First-principles data

compound  symmetry  method  remark  result  observed
BaSrMgWO6  P4/nmm, #129  HSE06 hybrid DFT  -  theoretical direct band gap 4.40 eV; theoretical electronic band gap E_g with SOC included 4.39 eV; crystallographic density D_x 6.85 g/cm³; energy above the convex hull of competing phases 5 meV atom⁻¹  -
BN  Fmm2  HSE06+D3  -  theoretical direct band gap 5.96 eV; crystallographic density D_x 2.31 g/cm³; energy above the convex hull of competing phases 31 meV atom⁻¹  BN (hexagonal (h-BN), P63/mmc): smallest direct gap 6.4 eV (film, 300 K, photocurrent spectroscopy); BN (phase not stated): density 2.25 g/cm³ (300 K)
BeGeN2  Pna21, #33  HSE06 hybrid DFT  -  theoretical direct band gap 5.06 eV  BeGeN2 (Pmc21): band gap 4.9 eV (powder, diffuse reflectance)
InTeSe  P21/c, #14  HSE06 hybrid DFT  -  theoretical direct band gap 1.52 eV  -
akimotoite (magnesium metasilicate)  R-3, #148  r2SCAN meta-GGA  -  theoretical direct band gap 7.21 eV  MgSiO3 (enstatite, Pbca): band gap 8.8 eV (300 K, normal-incidence specular reflectance)
Ag3NbTe2Se2  Cmm2, #35  r²SCAN+rVV10  -  theoretical direct band gap 1.68 eV  -
Zn3InGaO6  R3m, #160  HSE06 hybrid DFT  -  theoretical direct band gap 2.80 eV; theoretical electronic band gap E_g with SOC included 2.79 eV; crystallographic density D_x 6.10 g/cm³; energy above the convex hull of competing phases 12 meV atom⁻¹  Zn3InGaO6 (amorphous): optical gap 2.95 eV (298 K, nominal target composition, film Zn content differs, Tauc plot)
triclinic dicalcium phosphate  P1, #1  HSE06 hybrid DFT  -  theoretical direct band gap 7.38 eV  -
Te2Se  P63mc, #186  HSE06 hybrid DFT  -  theoretical direct band gap 0.70 eV; theoretical electronic band gap E_g with SOC included 0.13 eV  -
orthorhombic barium fluoride  Pnma, #62  HSE06 hybrid DFT  -  theoretical direct band gap 9.14 eV; theoretical electronic band gap E_g with SOC included 9.10 eV  BaF2 (Fm-3m): smallest direct gap 11.0 eV (far-UV reflectance); BaF2 (cubic fluorite, Fm-3m): band gap 11.0 eV
Ca13Nb3Si8O36  P1, #1  HSE06 hybrid DFT  -  theoretical direct band gap 2.06 eV  -
monoclinic InGaO3  -  r²SCAN+rVV10  -  theoretical direct band gap 2.40 eV  band gap 3.3 eV (β-Ga2O3 type, approximate)
Bi3SbTe6  R3m, #160  HSE06 hybrid DFT  -  theoretical direct band gap 1.02 eV; theoretical electronic band gap E_g with SOC included 0.10 eV; crystallographic density D_x 7.03 g/cm³; energy above the convex hull of competing phases 2 meV atom⁻¹  -
zirconium molybdate (ZrMo2O8)  C2/m, #12  HSE06 hybrid DFT  -  theoretical direct band gap 4.39 eV  -
Er3Cu3Sb4  I-43d  HSE06 hybrid DFT  4f levels left out  theoretical direct band gap 0.71 eV  -
chalcopyrite MgSnAs2  -  HSE06+D3  -  theoretical direct band gap 1.47 eV; crystallographic density D_x 4.60 g/cm³; energy above the convex hull of competing phases 19 meV atom⁻¹  -
RbVO3  Pbcm  HSE06 hybrid DFT  -  theoretical direct band gap 4.72 eV  band gap 3.1 eV (powder, 295 K, diffuse reflectance)
Fe5O7  Cm  r²SCAN+U  -  theoretical direct band gap 0.90 eV  -
ordered BeSn0.5Ge0.5P2  I-4, #82  HSE06 hybrid DFT  -  theoretical direct band gap 1.85 eV  -
Sr5Al3F19  I4/m  HSE06 hybrid DFT  -  theoretical direct band gap 9.32 eV; theoretical electronic band gap E_g with SOC included 9.29 eV  -
Rb3AuPb4  Pmmn  HSE06 hybrid DFT  -  theoretical direct band gap 0.88 eV; theoretical electronic band gap E_g with SOC included 0.72 eV  -
strontium orthostannate (Sr2SnO4)  Cmce, #64  HSE06 hybrid DFT  -  theoretical direct band gap 4.81 eV; crystallographic density D_x 5.73 g/cm³; energy above the convex hull of competing phases -11 meV atom⁻¹  optical gap 4.6 eV (roughly, at an unstated temperature, by optical absorption)
Ag6MgS4  P42/nmc  HSE06 hybrid DFT  -  theoretical direct band gap 1.45 eV  -
Ba3CrO6  Cmc21, #36  HSE06 hybrid DFT  -  theoretical direct band gap 1.87 eV  -